Computed values

## IrSb2 (space group P21/c)
r²SCAN results
volume: 22.4 Å³/atom

## Pd8GaAl2 (space group C2/m)
r²SCAN results
volume: 14.6 Å³/atom

## monoclinic V2Cs2O5 (space group C2/m)
r2SCAN+U results
volume: 17.5 Å³/atom

## tetragonal Ir4La2AsP3 (space group P-4m2)
r²SCAN results
volume: 17.4 Å³/atom

## monoclinic CuB2F8 (space group C2/m)
r2SCAN+rVV10 results
volume: 11.2 Å³/atom

## orthorhombic Co2Na9O7 (space group Pca21)
r2SCAN+U results
volume: 13.1 Å³/atom
measured: volume = 13.39 Å³/atom (diffraction)

## tetragonal PtRh2Mg2Sc5 (space group P4/mbm)
r²SCAN results
volume: 20.4 Å³/atom

## hexagonal Co5Sc (space group P6/mmm)
r²SCAN results
volume: 12.9 Å³/atom

## monoclinic V4Nb3TaO20 (space group Pm)
r²SCAN results
volume: 16.5 Å³/atom

## monoclinic InPt2Ge2 (space group C2/m)
r²SCAN results
volume: 18.6 Å³/atom

## monoclinic Ti4AcCa3O12 (space group Pm)
r2SCAN+U results
volume: 11.7 Å³/atom

## tetragonal AlZn7 (space group I4/mmm)
r²SCAN results
volume: 14.6 Å³/atom

## orthorhombic UGa2BaCl8 (space group Pmmm)
r2SCAN+rVV10 results
volume: 28.1 Å³/atom

## hexagonal LaS (space group P63/mmc)
r2SCAN+rVV10 results
volume: 25.6 Å³/atom
measured: LaS (Fm-3m): volume = 25.08 Å³/atom (diffraction)

## Ni3Cu2Zn4 (space group C2/m)
r²SCAN results
volume: 11.8 Å³/atom

## BaPdAl3 (space group I4mm)
r²SCAN results
volume: 22.4 Å³/atom

## orthorhombic Ga2MoHf (space group Pnma)
r²SCAN results
volume: 16.7 Å³/atom

## orthorhombic GdSI (space group Pmmn)
r2SCAN+rVV10 results
volume: 34.9 Å³/atom

## tetragonal Ru2CoB2 (space group P4/mbm)
r²SCAN results
volume: 9.6 Å³/atom

## tetragonal ZnRh3V2 (space group P4/mmm)
r²SCAN results
volume: 13.5 Å³/atom

## monoclinic PuLa2Tl3S6 (space group C2/m)
r2SCAN+rVV10 results
volume: 28.2 Å³/atom

## YNiAl11 (space group C2/m)
r²SCAN results
volume: 16.5 Å³/atom

## tetragonal Ga2AuBaGe (space group I-4m2)
r²SCAN results
volume: 22.8 Å³/atom

## K4AuO4 (space group I4/m)
r²SCAN results
volume: 18.4 Å³/atom

## tetragonal In4RbI5 (space group I4/m)
r2SCAN+rVV10 results
volume: 42.4 Å³/atom

## rhombohedral Zn16Sc2Si (space group R3m)
r²SCAN results
volume: 15.0 Å³/atom

## BaAgIn (space group Pnma)
r²SCAN results
volume: 29.8 Å³/atom

## cubic InAu2Th (space group Fm-3m)
r²SCAN results
volume: 22.8 Å³/atom
measured: volume = 22.09 Å³/atom (diffraction)

## MnRh5Zn6 (space group Immm)
r²SCAN results
volume: 13.5 Å³/atom

## Ni3Pt2Zn4 (space group C2/m)
r²SCAN results
volume: 12.7 Å³/atom

## tetragonal ZrSc14Y (space group P4/mmm)
r²SCAN results
volume: 25.4 Å³/atom

## orthorhombic ScMg2PN4 (space group Pmn21)
r²SCAN results
volume: 11.7 Å³/atom